crystal; symmetry; system; theory; remark; result; measured
Cs3CoF6; Fm-3m, cubic; -; PBE; not the ground state; "lattice constant a 9.585 Å; density 4.312 g/cm3; mean distance to the closest neighbouring atom 2.336 Å"; -
PdAu; R-3m, rhombohedral; (10-10) biaxial strain, ε = +0.75%; EAM (force field); -; "elastic strain energy 0.948 meV per atom; direction-averaged in-plane stress σ_ip (positive for tension) 1.264 GPa"; -
CaSrHfZrO6; F-43m, cubic; -; HSE06@PBE; -; theoretical smallest valence-to-conduction band gap at the same k-point 5.402 eV; -
VFeZn12; Cmmm, orthorhombic; -; PBE; -; max. atomic spin moment m_s 2.010 μB; -
GeSn5N8; F-43m, cubic; -; PBEsol; -; "density 7.293 g/cm3; mean distance to the closest neighbouring atom 2.055 Å; lattice constant a 8.916 Å; mean first-shell distance at the Sn site 2.164 Å"; -
Co; Fm-3m, cubic; -; LDA (VWN); -; "density of states within about 0.2 eV of the Fermi energy 1.207 states/eV per atom; mean magnitude of the group velocity on the Fermi surface 3.593 10⁵ m/s; degree of spin polarisation around E_F -73.55 %; max. atomic spin moment m_s 1.657 μB"; Co (cubic close-packed (fcc), nanocrystalline, Fm-3m): ordered moment 1.8 μB (film, 21.6 nm, for Co, 300 K, SQUID magnetometry)
Ti2N2S; Cmc21, orthorhombic; -; PBEsol; -; atomic volume 17.6 Å³ per atom; -
WS2; -; sheet, +4.8% biaxial strain in its plane; PBEsol; -; "elastic strain energy 67.88 meV per atom; mean normal membrane stress (tension positive) 7.445 N/m"; -
HfTa3Si4; Pmm2; -; PBE; -; density of states within about 0.2 eV of the Fermi energy 0.453 states/eV per atom; -
Cu2ZnSnO4; P-3m1, trigonal; (0001) biaxial strain, ε = -0.5%; PBEsol; -; theoretical band-gap energy 0.00 eV; -
Y5LuTa2O14; C2/m, monoclinic; -; HSE06@PBE; -; theoretical band-gap energy 5.30 eV; -
LiBiZr2O6; P4/mmm, tetragonal; -; PBEsol; doubtful: it includes the strain energy of another functional's geometry; E_form -2.59 eV/atom; -
Al2O3; Pnnm, orthorhombic; -; GW (G₀W₀@PBEsol); -; theoretical band-gap energy 6.16 eV; Al2O3 (hR10, R-3c): band gap 8.7 eV (ceramic, >99% purity)
CdGeAs2; Amm2, orthorhombic; (001) biaxial strain, ε = -2%; PBE; -; "lattice constant a 8.312 Å; b lattice parameter 8.219 Å; c lattice constant 12.38 Å; density 5.260 g/cm3; mean distance to the closest neighbouring atom 2.509 Å; minimum first-shell distance around Ge 2.439 Å"; unstrained CdGeAs2 (chalcopyrite, I-42d): density 5.6 g/cm³ (298 K, crystalline)
CoPtPdZn; Pmm2, orthorhombic; -; optB88-vdW; doubtful: it includes the strain energy of another functional's geometry; E_form -0.24 eV/atom; -
SrPbSn2O6; P4/mmm, tetragonal; -; SevenNet-0 (machine-learned potential); -; lowest zone-center optical phonon frequency (negative if imaginary) -92.21 cm-1; -
FeZrO3; R-3; on the lattice of MnZrO3; PBEsol; -; "mean distance to the closest neighbouring atom 2.073 Å; mean distance d_avg of the 6 nearest atoms from the Fe site 2.156 Å"; -
BaAl2ZrO6; P4/mmm, tetragonal; -; MACE-MPA-0 (machine-learned potential); without LO-TO splitting; highest Γ-point phonon frequency 831 cm-1; -
CoPdNi2Si8; Cm, monoclinic; ε_biax = +1.6% in the (010) plane, all other strains zero; r²SCAN; -; "density of states within about 0.4 eV of the Fermi energy 0.210 states/eV per atom; direction-averaged in-plane stress σ_ip (positive for tension) 5.558 GPa"; -
LiYSi2O6; P4/mmm; at 4 GPa; revPBE; -; theoretical smallest valence-to-conduction band gap at the same k-point 5.651 eV; -
Zr5CuPb3; P63/mcm, hexagonal; (0001) biaxial strain, ε = -1%; PBE; -; "density of states within about 0.4 eV of the Fermi energy 0.782 states/eV per atom; elastic strain energy 3.265 meV per atom; direction-averaged in-plane stress σ_ip (positive for tension) -2.478 GPa"; -
ZrSiC2; P3m1, trigonal; -; SevenNet-0 (machine-learned potential); without LO-TO splitting; highest Γ-point phonon frequency 816 cm-1; -
demicheleite-(Br) (BiSBr); Pnma; -; LDA; doubtful; harmonic mean of the directional hole effective masses 1.134 m0; -
Ru2CoNi; P3m1, trigonal; in the unit cell of Ru2IrNi; PBEsol; -; total magnetic moment per atom 0.54 μB per atom; -
potarite (PdHg); -; ε_biax = +4.5% in the (001) plane, all other strains zero; PBE; -; "mean distance to the closest neighbouring atom 2.971 Å; minimum first-shell distance around Pd 2.971 Å; distance from Pd to its farthest first-shell neighbor 3.223 Å"; -
CSi5; Imm2, orthorhombic; -; GFN1-xTB (tight binding); -; "G_H 59.53 GPa; VRH-averaged elastic modulus E 151.8 GPa"; -
YAlO3; Imma, orthorhombic; -; LDA; -; theoretical band-gap energy 4.29 eV; -
omega-WB2; -; (10-10) biaxial strain, ε = -0.8%; r²SCAN; -; "density of states within about 0.4 eV of the Fermi energy 0.251 states/eV per atom; elastic strain energy 3.043 meV per atom; direction-averaged in-plane stress σ_ip (positive for tension) -6.505 GPa"; -
MgMnSe2; I41/amd, tetragonal; -; SevenNet-0 (machine-learned potential); -; E_form -0.79 eV/atom; -
Pb3ZrTi2O9; Pmm2; -; PBE0; -; theoretical smallest valence-to-conduction band gap at the same k-point 4.496 eV; -
CSi9; I-4, tetragonal; -; LDA; doubtful: it includes the strain energy of another functional's geometry; E_form 0.05 eV/atom; -
scheelite-type YVO4; I41/a; -; PBE+U; doubtful; electron band mass 2.25 m0; -